DFT results

tetragonal intermetallic SmCu4Al8 [I4/mmm] by BEEF-vdW -> formation energy -0.31 eV per atom
trigonal CaSbAsO6 [P312] by DFT (r2SCAN) -> mass per unit volume 4.94 g/cm3, E_hull (compound itself excluded from the hull) 18 meV per atom, E_coh per atom 4.71 eV per atom
orthorhombic barium copper selenide BaCu3Se3 [Cmcm] by DFT (r2SCAN) -> average volume per atom 22.0 Å³ per atom
tetragonal rhodium cadmium germanide Rh2CdGe(001) [P4/mmm] by DFT (r2SCAN) -> surface formation energy 1.40 J m-2
hexagonal cerium rhodium silicide CeRh6Si4 [P-6m2] by the Hubbard-I limit (on PBEsol, with multiplets scaled to measurement) -> Hubbard-I f-ion valence 3, energy to transfer an electron from the valence band to the f shell (Hubbard-I) 4.4 eV
rhombohedral YOF [R-3m] by DD-r2SCANH with spin-orbit coupling -> DD-r2SCANH minimum direct gap minus fundamental gap 0.00 eV
orthorhombic AlOF [Pmn2_1] by DFT (r2SCAN) -> net magnetization 0.00 μ_B/atom
HfMoO2(PO4)2 [P4/n], (001) surface by DFT (r2SCAN) -> surface formation energy 0.22 J m-2
InOF [Fddd] by DFT (PBEsol) -> formation energy -1.99 eV per atom
RbPaO3 [Fd-3m] by r2SCAN+rVV10 -> mass per unit volume 6.35 g/cm3, E_coh per atom 6.58 eV per atom
VSb2 [I4/mcm], (110) surface by DFT (PBE) -> surface formation energy 0.53 J m-2
tetragonal sodium nickel silicide NaNiSi(001) [P4/nmm], spin-unpolarized by r2SCAN+rVV10 -> surface formation energy 0.34 J m-2
Si: silicon with 1 C and 2 Si added, structure 416a2b by DFT (r2SCAN) -> energy referenced to the starting point -0.51 eV
cubic beryllium telluride BeTe [F-43m] by hybrid DFT (HSE06) -> computed E_gap 2.66 eV [experimental value: band gap = 2.8 eV (zinc blende, 300 K, indirect, optical reflection)]
NbC on 2.15 nm HfO2 and 0.4 nm SiO2, cap plane with 1 Al and 2 Zr, oxygen plane with 3 vacant, contact plane with 4 vacant, second plane with 2 N by PBEsol rigid separation -> work of separation 8.22 J m-2
trigonal sodium uranium phosphide Na2UP2 [P-3m1] by DFT (r2SCAN) (remark: the magnetic order is undecided) -> net magnetization 0.40 μ_B/atom
triclinic FeSi4P4 [P1] by r2SCAN+rVV10 -> net magnetization 0.00 μ_B/atom
tetragonal intermetallic USn2Bi [P4/mmm] by DFT (r2SCAN) -> net magnetization 0.00 μ_B/atom
4H-SiC co-doped with Al (10^20.5 cm⁻³) and N (10^19 cm⁻³) and grown at 2200 °C with an anion share of 0.7 by VASP (PBEsol with hybrid band edges) -> log₁₀(p/cm⁻³) 17.83, supersaturation Δμ 0.140 eV
GaN: GaN with 2 C added and 1 N removed, structure 275893 by our DFT code (PBEsol) -> energy referenced to the starting point -0.49 eV
ThTe2 [Pnma] by r2SCAN+rVV10 -> formation energy -1.43 eV per atom
Mg dissolved in Al at 220°C under +0.6 GPa by DFT (PBEsol) (remark: positive pressure is hydrostatic tension) -> exchange barrier Eex 0.431 eV, relaxation volume of the solute 4.80 Å³, ν0 5.43 THz
rhombohedral B2SeS [R-3m] by hybrid DFT (HSE06) -> computed E_gap 2.65 eV
orthorhombic calcium rhodium boride CaRh2B2(100) [Fddd] by DFT (r2SCAN) -> work function φ 3.86 eV
tetragonal thorium cobalt phosphide ThCoP [I4_1md] by DFT (r2SCAN) -> mass per unit volume 9.89 g/cm3, E_hull (compound itself excluded from the hull) 49 meV per atom, E_coh per atom 5.80 eV per atom, DOS at the Fermi level 0.59 per eV per atom
orthorhombic Al2O2Te [Cmmm] by DFT (r2SCAN) -> computed E_gap 0.95 eV
monoclinic barium zirconium titanium oxide Ba3ZrTi2O9 [Cm] by r2SCAN+rVV10 -> average volume per atom 13.3 Å³ per atom
WSe2:Ta (N_Ta = 10^19.9 cm⁻³, T_growth = 1100 °C, anion share = 0.6) by VASP (PBEsol with hybrid band edges) -> log₁₀(p/cm⁻³) 18.96, log₁₀ of the solute saturation concentration in cm⁻³ 20.84, supersaturation Δμ -0.662 eV
trigonal Hf2GeS6 [P-3m1] by r2SCAN+rVV10 -> formation energy -1.28 eV per atom
PrYMg4 [P4/nmm] by DFT (r2SCAN) -> average volume per atom 26.4 Å³ per atom
monoclinic Be2PO3(BO3) [P2_1] by G₀W₀@r2SCAN -> lowest direct Eg^QP (G0W0 from r2SCAN) 9.80 eV, difference between the direct and fundamental band gaps (G0W0 from r2SCAN) 0.04 eV
trigonal nickel copper antimonide Ni3Cu2Sb6 [P-3m1] by DFT (r2SCAN) -> net magnetization 0.00 μ_B/atom